Computed values

## Cu₂CeSrO₄ in C2/c
r2SCAN results
cell volume per atom: 17.1 A^3/atom

## GeO(SO4) in C2/c
r2SCAN results
cell volume per atom: 11.1 A^3/atom

## GaRbO₂ in I4̄2d
r2SCAN results
cell volume per atom: 16.2 A^3/atom

## TiSeS in P3m1
rev-vdW-DF2 results
cell volume per atom: 20.7 A^3/atom

## GaLaSb₂ in C222₁
r2SCAN results
cell volume per atom: 28.0 A^3/atom

## LiBO₂ in I4̄2d
r2SCAN+rVV10 results
cell volume per atom: 7.1 A^3/atom
experiment: LiBO2 (P21/c): volume = 9.26 Å³/atom (diffraction)

## Al₃ScO₆ in R3
r2SCAN results
cell volume per atom: 9.2 A^3/atom

## AgCu₄Yb in F4̄3m
r2SCAN results
cell volume per atom: 14.7 A^3/atom

## rocksalt LuS in Fm3̄m
r2SCAN results
cell volume per atom: 19.3 A^3/atom
experiment: volume = 18.85 Å³/atom (diffraction)

## Ca₂P₂Se₆ in P2₁/c
r2SCAN+rVV10 results
cell volume per atom: 25.5 A^3/atom
experiment: volume = 24.90 Å³/atom (diffraction)

## Sc2MgZrSb4 in I4/mmm
r2SCAN results
cell volume per atom: 25.7 A^3/atom

## AlOF in Fddd
r2SCAN results
cell volume per atom: 8.7 A^3/atom

## IrCuK₂Cl₆ in R3̄
rev-vdW-DF2 results
cell volume per atom: 22.4 A^3/atom

## Ni₂MgHo₂ in P4/mbm
r2SCAN results
cell volume per atom: 19.6 A^3/atom

## FeK₃O₄ in Fmm2
r2SCAN+U results
cell volume per atom: 17.1 A^3/atom
experiment: FeK3O4 (Pnma): volume = 17.15 Å³/atom (diffraction)

## Ti₂Al₃KO₉ in P3̄
r2SCAN results
cell volume per atom: 10.5 A^3/atom

## kieserite-type MgSeO₄·H₂O
r2SCAN results
cell volume per atom: 10.7 A^3/atom

## CaSeO4 in I41/a
r2SCAN+rVV10 results
cell volume per atom: 12.2 A^3/atom

## ZrLuSb in P4/nmm
PBE results
cell volume per atom: 24.6 A^3/atom

## Ba3RhAs in P3m1
r2SCAN results
cell volume per atom: 35.8 A^3/atom

## W₃Si₄ in I4/mmm
r2SCAN results
cell volume per atom: 13.7 A^3/atom

## U₂HgO₇ in R3̄m
r2SCAN+rVV10 results
cell volume per atom: 12.8 A^3/atom

## Au₂Pd₂Ba₃ in Immm
r2SCAN results
cell volume per atom: 30.0 A^3/atom

## YLiS₂ in R3̄m
r2SCAN+rVV10 results
cell volume per atom: 20.1 A^3/atom